{"compound": "orthorhombic Ga₂Se₃", "space_group": "Imm2", "method": "r2SCAN+rVV10", "shear modulus [GPa]": 23.5, "Young's modulus [GPa]": 58.4, "Poisson ratio": 0.24, "density [g/cm³]": 5.07, "hydrostatic bulk modulus [GPa]": 37.1, "universal anisotropy index": 1.3, "measured": "Ga2Se3 (Cc): bulk modulus = 51 GPa (powder, high-pressure X-ray diffraction); Ga2Se3 (F-43m): Young's modulus = 60.5 GPa (Berkovich nanoindentation)"}
{"compound": "Bi₂InAgBa", "space_group": "I4̄m2", "method": "r2SCAN+rVV10", "remark": "elastically unstable", "elastic constant (C11) [GPa]": 70.4, "elastic constant (C12) [GPa]": 15.8, "elastic constant (C13) [GPa]": 35.4, "elastic constant (C33) [GPa]": 64.8, "elastic constant (C44) [GPa]": -6.3, "elastic constant (C66) [GPa]": 10.7}
{"compound": "Au₂Rh₂Y₅", "space_group": "Cmce", "method": "r²SCAN", "unscreened plasma energy of free electrons [eV]": 2.59, "least unscreened plasma energy over polarisations [eV]": 2.10, "lowest plasmon [eV]": 11.72, "plasmonic quality −ε1/ε2 at 633 nm": 0.18, "sunlight absorbed by an opaque piece [%]": 42, "daylight through a 10 nm film [%]": 28}
{"compound": "GaZn₄Sr₂", "space_group": "P2₁/m", "method": "r²SCAN", "formation energy [eV per atom]": -0.28}
{"compound": "AuPd₂Mg₃Y₃", "space_group": "P6̄2m", "method": "r²SCAN", "width of hyperbolic range [eV]": 0.00, "mean interband ε2 from 800 to 2500 nm": 40}
{"compound": "IrRh₂Y₃", "space_group": "P3̄m1", "method": "r²SCAN", "volume [Å³ per atom]": 19.9}
{"compound": "MoSb2", "space_group": "C2/m", "method": "HSE06", "computed band gap [eV]": 0.00}
{"compound": "Rh₆YSb₄", "space_group": "P6̄m2", "method": "r²SCAN", "permittivity at 633 nm (ε1)": 8.0, "permittivity at 633 nm (ε2)": 22}
{"compound": "Bi₄Pt₂Pd", "space_group": "C2/m", "method": "r2SCAN+rVV10", "elastic constant (C46) [GPa]": 9.0}
{"compound": "Ca2ScIr4Ge3", "space_group": "P-4m2", "method": "r²SCAN", "quadrupole coupling size (Sc) [MHz]": 5.36, "highest NQR line (Sc) [MHz]": 1.15}
{"compound": "Zr₃GeB", "space_group": "Cmcm", "method": "r²SCAN", "states at the Fermi level per eV per atom of its element (Zr 4d)": 0.84, "states at the Fermi level per eV per atom of its element (Ge 4s)": 0.015, "states at the Fermi level per eV per atom of its element (Ge 4p)": 0.20, "states at the Fermi level per eV per atom of its element (B 2p)": 0.19}
{"compound": "Ag3F4", "space_group": "P63/m", "method": "r²SCAN", "computed whole band gap of the insulating spin [eV]": 1.39}